Simulation summary

Formula  Space group  Theory  Volume per atom [Å3/atom]  experimental value
Sc4Ni2PdZn  R-3m  DFT (r2SCAN)  16.9  -
C22H22O4  P-1, no. 2  r2SCAN+rVV10  8.7  volume = 9.62 Å³/atom (296 K, diffraction)
PdAuTeO6  C2/c, no. 15  DFT (r2SCAN)  12.5  -
Ba3As4P  Pnma, no. 62  r2SCAN+rVV10  30.0  -
Mg13Ag2  P-1, no. 2  DFT (r2SCAN)  21.2  -
NH4CdBr3  Pnma, no. 62  r2SCAN+rVV10  16.9  -
FeAlGe  P42/mmc, no. 131  DFT (r2SCAN)  15.1  -
Ca2ZnGa  P4/mmm, no. 123  DFT (r2SCAN)  24.3  -
SrCuGa  P-62m, no. 189  DFT (r2SCAN)  21.9  -
Nb3AlC  Cmcm, no. 63  DFT (r2SCAN)  15.1  -
Ba2RhAu  P21/m  DFT (r2SCAN)  30.7  -
Ra2PdH6  Cmce  DFT (r2SCAN)  15.8  -